First-principles data

* AsGaInSb (Pmm2), -0.75% biaxial strain in the (010) plane: DFT-r2SCAN volume 28.4 Å³ per atom
* α-WB (I41/amd), +0.8% biaxial strain in the (001) plane: MACE-MPA-0 (machine-learned potential) volume 10.6 Å³ per atom; vs experiment: unstrained WB (I41/amd): volume 10.27 Å³/atom (diffraction)
* GeZn2 (Fm-3m): revTPSS volume 16.6 Å³ per atom
* Ge2La3N3O4 (I-4m2): SevenNet-0 (machine-learned potential) volume 13.0 Å³ per atom
* AuCl (P4_2/ncm): PET-MAD-S 1.6+D3(BJ) (machine-learned potential) volume 24.7 Å³ per atom
* rutile (O2Ti), +1.2% biaxial strain in the (100) plane: GFN1-xTB (tight binding) volume 9.4 Å³ per atom; vs experiment: unstrained O2Ti (P42/mnm): volume 10.41 Å³/atom (diffraction)
* AsIn2Sb (C222), -0.5% uniaxial strain along [100]: DFT-PBE volume 25.8 Å³ per atom
* Al2B2BaO7 (R32), +1.5% biaxial strain in the (0001) plane: DFT-PBEsol volume 15.0 Å³ per atom
* B1 CGe: GFN1-xTB (tight binding) volume 10.6 Å³ per atom
* CSiTi2 (R-3m), -0.8% biaxial strain in the (0001) plane: SevenNet-l3i5 (machine-learned potential) volume 12.8 Å³ per atom
* As2In7P5 (C2), C2 order with 52% unlike pairs: DFT-PBEsol volume 26.2 Å³ per atom
* Ba2O6TiZr (Fm-3m), -1% uniaxial strain along [111]: DFT-PBE volume 13.9 Å³ per atom
* Bi2Co4LiP (P4/mmm): PET-OMat-S (machine-learned potential) volume 19.7 Å³ per atom
* alpha-PbO (P4/nmm): r2SCAN+rVV10 volume 19.8 Å³ per atom; vs experiment: volume 19.84 Å³/atom (diffraction)
* In5P4Sb (I-4m2): GFN1-xTB (tight binding) volume 27.9 Å³ per atom
* GePd2Si (Pmn2_1), -2% biaxial strain in the (010) plane: DFT-PBEsol volume 14.9 Å³ per atom
* HfZr3O8 (P-4m2), +0.75% biaxial strain in the (001) plane: DFT-PBE volume 11.6 Å³ per atom
* Pb2ZrTiO6 (P4mm), +1.2% biaxial strain in the (110) plane: PET-MAD-S 1.6 (machine-learned potential) volume 13.8 Å³ per atom
* FeLaO3 (R-3c): MACE-MPA-0 (machine-learned potential) volume 12.6 Å³ per atom; vs experiment: FeLaO3 (Pnma): volume 12.14 Å³/atom (275 K, diffraction)
* Sn2TiSiO8 (Cmm2): MACE-MPA-0 (machine-learned potential) volume 10.8 Å³ per atom
* GaAlB2N4 (P3m1): DFT (LDA) volume 8.2 Å³ per atom
* SnHfS2Se2 (P2/m): PBE+D3(BJ) volume 23.6 Å³ per atom
* TlAsF6 (R-3): DFT-PBEsol volume 15.3 Å³ per atom
* HfSiC2 (P3m1): PET-OMat-S (machine-learned potential) volume 13.3 Å³ per atom